compound & space group & case & experimental value & method & Hill shear modulus [GPa] & Young's modulus (Voigt–Reuss–Hill average) [GPa] & strain energy [meV atom⁻¹] & ν_VRH & longitudinal acoustic velocity (polycrystalline average) [km/s] \\
\hline
zinc-blende ZnS & No. 216 & (001) biaxial strain, ε = -1% & unstrained ZnS (F-43m): longitudinal speed of sound 5.4 km/s (from the elastic moduli and density); unstrained ZnS (cubic, F-43m): shear modulus 33 GPa (polycrystal, 293 K, isotropic average from single-crystal data), Poisson's ratio 0.31 (polycrystal, 293 K); unstrained ZnS (zincblende, F-43m): Young's modulus 75 GPa & GGA-PBEsol & 34.42 & 90.71 & 1.491 & 0.318 & 5.502 \\